* trigonal Cu3Mn3PSb2 (P3m1): PBEsol density of states N(E) averaged over approximately E_F ± 0.2 eV 0.510 states/eV per atom, spin polarization near the Fermi level -26.80 %, highest spin moment of any atom 3.912 Bohr magnetons
* hexagonal Lu4O3P2 (P-6m2), on the lattice of La4P2O3: mBJ calculated E_g 0.81 eV
* cubic Ga3Y (Pm-3m): MACE-MPA-0 (machine-learned potential) bulk modulus K 63 GPa
* Hg2SSe (P3m1): PET-OMat-S+D3(BJ) (machine-learned potential) elastic stiffness c44 12.78 GPa, polycrystalline Poisson's ratio ν (Hill average) 0.369, polycrystalline longitudinal sound velocity 3.041 km s⁻¹, shear sound speed (polycrystalline) 1.385 km s⁻¹, Debye temperature from elastic constants 153.7 K
* beta-lithium alanate: HSE06 calculated E_g 4.90 eV
* Sr2HfMnO6 (P4/mmm), +4.5% uniaxial strain along [100], other dimensions held: SevenNet-l3i5 (machine-learned potential) (remark: not the ground state) strain energy 21.09 meV atom⁻¹, uniaxial stress (+ tensile, − compressive) 10.78 GPa
* orthorhombic ordered Hf0.5Zr0.5O2 (Pmmn), -2% biaxial strain in the (001) plane: PBEsol lowest zone-center optical phonon frequency (negative if imaginary) 53.10 cm^-1, average ε_∞ 5.355, long-wavelength index of refraction (isotropic average) 2.314
* hexagonal Si2TaTi (P-6m2), +2.4% uniaxial strain along [001], other dimensions held: revPBE density of states N(E) averaged over approximately E_F ± 0.2 eV 0.465 states/eV per atom, avg. Fermi velocity v_F 6.073 10⁵ m/s
* cubic GeHfO3 (Pm-3m), on the lattice of GeTiO3: PBEsol average distance from each atom to its closest neighbor 2.079 Å, mean distance between the hafnium site and the 6 closest atoms 1.920 Å
* orthorhombic zinc metasilicate (Imm2), -1% biaxial strain in the (010) plane: PBEsol+D3 average electron effective mass 0.35 m₀
* trigonal Ga6N5P (P31m), +0.5% biaxial strain in the (0001) plane: MACE-MPA-0 (machine-learned potential) V/N 13.1 Å3/atom
* orthorhombic ordered Sn0.5Ge0.5O2 (Cmmm), +1.8% shear strain between [001] and [010]: HSE06@PBE calculated E_g 2.76 eV
* zincblende silver monoiodide, +3% biaxial strain in the (001) plane: PBE theoretical density 5.300 g/cm^3, average distance from each atom to its closest neighbor 2.884 Å, shortest bond length from I to its first coordination sphere 2.884 Å, distance from I to its farthest first-shell neighbor 2.884 Å, ε_⊥ (normal to the (001) plane) -4.752 %; vs experiment: unstrained AgI (miersite, cubic, F-43m): density = 5.69 g/cm³ (298 K, X-ray cell volume)
* orthorhombic AsIn6P5 (C222), -2.4% biaxial strain in the (001) plane, other dimensions held: PET-MAD-S 1.6 (machine-learned potential) (remark: without LO-TO splitting) highest-frequency Γ mode without LO–TO splitting 347 cm^-1
* rhombohedral C3Ge2Si5 (R3m), +0.5% biaxial strain in the (0001) plane: PET-MAD-S 1.6 (machine-learned potential) V/N 14.0 Å3/atom
* ScInAlN3 (I4mm), +0.5% biaxial strain in the (001) plane: PBEsol ε_⊥ (normal to the (001) plane) -0.411 %
* orthorhombic ordered Mg0.5Zn0.5Sn2O5 (Amm2): PBEsol+U (remark: doubtful) hole effective mass (harmonic mean over directions) 1.528 m₀
* monoclinic ordered NiSi0.25Ge0.75 (Pm), +2% biaxial strain in the (001) plane: PBE density of states N(E) averaged over approximately E_F ± 0.2 eV 0.298 states/eV per atom, strain energy 7.053 meV atom⁻¹, direction-averaged in-plane stress σ_ip (positive for tension) 4.055 GPa
* trigonal Ge2Te5Y2 (P-3m1), +1.5% biaxial strain in the (0001) plane, other dimensions held: rVV10 average distance from each atom to its closest neighbor 3.053 Å, shortest bond length from Y to its first coordination sphere 3.009 Å, distance from Y to its farthest first-shell neighbor 3.274 Å
* hexagonal Al2As3Cr6GaMg (P-6m2), -1% biaxial strain in the (0001) plane: PBE ε_⊥ (normal to the (0001) plane) 0.424 %
* monoclinic ordered CuGa0.5Al0.5O2 (C2/m), -1.5% biaxial strain in the (001) plane: PBEsol calculated E_g 1.35 eV; vs experiment: unstrained CuGa0.5Al0.5O2 (alloy, R-3m): band gap = 2.84 eV (optical absorption)
* rhombohedral Co3Fe3O8 (R-3m): r2SCAN magnetic moment per atom 0.64 Bohr magnetons per atom
* monoclinic ordered Ge0.5Si2.5N4 (Pm), -2.25% uniaxial strain along [001]: PBE calculated E_g (direct) 4.161 eV
* hexagonal SnTa3 (P63/mmc), on the lattice of V3Sn: PBEsol average distance from each atom to its closest neighbor 2.733 Å, mean distance between the tantalum site and the 12 closest atoms 2.768 Å